LDA gives SrIn2 in P63/mmc, hexagonal an atomic volume of 27.5 Å³ per atom.
PET-MAD-S 1.6 (machine-learned potential) gives c-BAs ([111] axis strained uniaxially by +3.6%) a strain energy per atom of 16.09 meV per atom and a longitudinal stress in uniaxial tension (+) or compression (−) of 10.22 GPa.
GGA-PBEsol predicts that AgAl4 in I4/mmm, tetragonal has an atomic volume of 16.2 Å³ per atom.
PW91 gives ordered Mg0.5Zn0.5O in P4/mmm, tetragonal ((001)-plane biaxial strain: +2.4%) a m_h* (harmonic average over directions) of 0.771 m₀, a strain energy per atom of 7.812 meV per atom and an average of the two in-plane principal stresses (tension taken as positive) of 5.204 GPa.
PBE+D3 gives zinc-blende AlAs in F-43m (at 4 GPa) an atomic volume of 22.0 Å³ per atom. Experiment gives AlAs (F-43m) at ambient pressure a volume of 22.67 Å³/atom (diffraction).
GGA-PBEsol gives Ti2AlB6 in R-3m a polycrystalline longitudinal sound velocity of 11.37 km/s, a S-wave velocity of the polycrystalline material of 7.289 km/s and a Debye temperature (elastic) of 1174 K.
GGA-PBEsol gives YRu3B2 in P6/mmm, hexagonal a DOS near E_F (about ±0.4 eV) of 0.679 states/eV per atom, a modulus of rigidity (Hill average) of 114.9 GPa, a VRH Young's modulus of 297.7 GPa, a C11 of 382.0 GPa, a C12 of 192.2 GPa and a C13 of 151.5 GPa.
GGA-PBEsol gives NaCl-type CsF a polycrystalline Poisson's ratio ν (Hill average) of 0.319, a polycrystalline longitudinal sound velocity of 2.884 km/s, a S-wave velocity of the polycrystalline material of 1.489 km/s and a Debye temperature (elastic) of 167.0 K. As measured, it has a Poisson's ratio of 0.323 (NaCl structure, polycrystal, 298 K, Voigt-Reuss-Hill average of single-crystal constants, from single-crystal elastic constants) and a Debye temperature of 245 K (from measurements near half the Debye temperature).